Computed values

silicon carbide (SiC) (P-4m2, #115); GFN1-xTB (tight binding); V/N: 11 Å^3/atom [experiment: SiC (R3m): volume 10.36 Å³/atom (diffraction)]
MnRh$_{5}$ (P4/mmm, #123); GGA-PBEsol; V/N: 13 Å^3/atom
Ga$_{2}$B$_{3}$N$_{3}$P$_{2}$ (I-4m2, #119); TM; V/N: 10 Å^3/atom
AgCoTa (Cmcm, #63), -0.8% uniaxial strain along [010]; EAM (force field) (remark: doubtful: it relaxed to a cell whose proportions differ from the given one's by over 8%); V/N: 15 Å^3/atom